{"formula": "CsZr3CoAs2S2", "sg": "R-3m", "xc": "r2SCAN", "net magnetic moment [μB/atom]": 0.00}
{"formula": "tetragonal Mo4N15Ti12", "sg": "I4/mmm", "xc": "r2SCAN", "shear modulus [GPa]": 187, "Young's modulus [GPa]": 466}
{"formula": "Ag8Cd3MnGe4Te8Se8", "sg": "C2", "xc": "r2SCAN+rVV10", "remark": "the magnetic order is undecided", "largest atomic moment [μB]": 4.30, "magnetisation [T]": 0.06, "lead of parallel spins over the best other order [meV per magnetic atom]": -8}
{"formula": "CsSnP", "sg": "P63mc", "case": "(10-11) surface", "xc": "r2SCAN", "remark": "may be polar", "surface energy [J/m2]": 0.39}
{"formula": "orthorhombic vanadium(IV) oxide", "sg": "Pbca", "experiment": "VO2 (monoclinic M1, P21/c): bulk modulus = 213 GPa (300 K, high-pressure powder XRD)", "xc": "r2SCAN", "bulk modulus [GPa]": 161}
{"formula": "monoclinic Be4SSe4Zn", "sg": "P21", "xc": "r2SCAN+rVV10", "formation energy [eV/atom]": -0.95}
{"formula": "tetragonal NaS4SiSr4", "sg": "P-42m", "xc": "r2SCAN", "volume [Å³/atom]": 27.0}
{"formula": "NaNi2ScO6", "sg": "Cc", "xc": "r2SCAN+U+rVV10", "density [g/cm³]": 3.87}
{"formula": "Hf2Mo3N6", "sg": "P63/mcm", "case": "(11-21) surface", "xc": "r2SCAN", "work function [eV]": 3.68}
{"formula": "triclinic Sc12Se24Sr5Te", "sg": "P1", "xc": "HSEsol", "density [g/cm³]": 4.44, "energy above competing phases [meV/atom]": 55}
{"formula": "hexagonal BNb5Si3", "sg": "P63/mcm", "xc": "r2SCAN", "bulk modulus [GPa]": 213}
{"formula": "monoclinic scandium orthoniobate", "sg": "P2/c", "xc": "r2SCAN", "formation energy [eV/atom]": -3.35}
{"formula": "triclinic Mg21N30Ta10", "sg": "P-1", "xc": "r2SCAN", "formation energy [eV/atom]": -1.27}
{"formula": "orthorhombic Al2N3Pu", "sg": "Cmc21", "xc": "r2SCAN", "volume [Å³/atom]": 12.8}
{"formula": "half-Heusler HfNiSn", "sg": "F-43m", "experiment": "volume = 18.77 Å³/atom (diffraction)", "xc": "r2SCAN+rVV10", "volume [Å³/atom]": 18.5}
{"formula": "monoclinic Ag2Al3Au7O6", "sg": "C2/m", "case": "(10-1) face", "xc": "r2SCAN", "work function [eV]": 5.20}
{"formula": "monoclinic Si2ThY", "sg": "P21/m", "case": "(210) face", "xc": "r2SCAN", "remark": "on (210)", "barrier to splitting gaseous N2 in r2SCAN [eV]": 0.00}
{"formula": "rhombohedral Br12SiZr6", "sg": "R-3", "case": "(0001) face", "xc": "r2SCAN+rVV10", "surface energy [J/m2]": 0.28}
{"formula": "monoclinic O7Pb2Si2Zn", "sg": "C2/c", "xc": "r2SCAN", "net magnetic moment [μB/atom]": 0.00}
{"formula": "tetragonal Pd2Zr", "sg": "I4/mmm", "xc": "r2SCAN", "calculated band gap [eV]": 0.00}
{"formula": "orthorhombic CGeY3", "sg": "Pnma", "case": "(010) face", "xc": "PBEsol", "surface energy [J/m2]": 1.18}
{"formula": "orthorhombic GeNiPd2Si2", "sg": "Pnma", "case": "no spin", "xc": "r2SCAN", "volume [Å³/atom]": 14.3}
{"formula": "tetragonal CeO4Ra2", "sg": "I4/mmm", "case": "start: r²SCAN", "xc": "G0W0@r2SCAN", "least direct gap by G0W0 from r2SCAN [eV]": 4.53, "excess of the least direct gap over the band gap by G0W0 from r2SCAN [eV]": 0.00}
{"formula": "triclinic O28Si8TcY7", "sg": "P1", "xc": "r2SCAN", "remark": "the magnetic order is undecided", "net magnetic moment [μB/atom]": 0.09}
{"formula": "orthorhombic beta-lithium metaaluminate", "xc": "r2SCAN", "net magnetic moment [μB/atom]": 0.00}
{"formula": "monoclinic S5TeW3", "sg": "C2/m", "xc": "r2SCAN+rVV10", "density [g/cm³]": 7.93, "energy above competing phases [meV/atom]": 22, "cohesive energy [eV/atom]": 5.53}
{"formula": "LaHfTaO6", "sg": "Pna21", "xc": "r2SCAN+rVV10", "mean surface energy of the equilibrium shape [J/m²]": 1.44, "flatness of the equilibrium shape": 1.05}
{"formula": "orthorhombic GaITe", "sg": "Pbca", "xc": "r2SCAN", "shear modulus [GPa]": 8, "Young's modulus [GPa]": 20}
{"formula": "cubic OSnTi3", "sg": "Pm-3m", "case": "(211) face", "xc": "r2SCAN+rVV10", "surface energy [J/m2]": 1.63}
{"formula": "tetragonal Co2Pt3", "sg": "I4/mmm", "case": "neutral Pt vacancy", "xc": "r2SCAN", "change of the net moment by a vacancy [μB]": -0.11}
{"formula": "La3Pd15Bi2", "sg": "P63/mmc", "case": "interstitial H", "xc": "r2SCAN", "binding energy of one added H atom [eV]": 0.50, "volume that one added H atom takes up [Å³]": 3.6, "change of the cell's net moment with one H atom added [μB]": 0.00}
{"formula": "TeSe4", "sg": "Cc", "case": "(100) surface", "xc": "r2SCAN+rVV10", "surface energy [J/m2]": 0.11}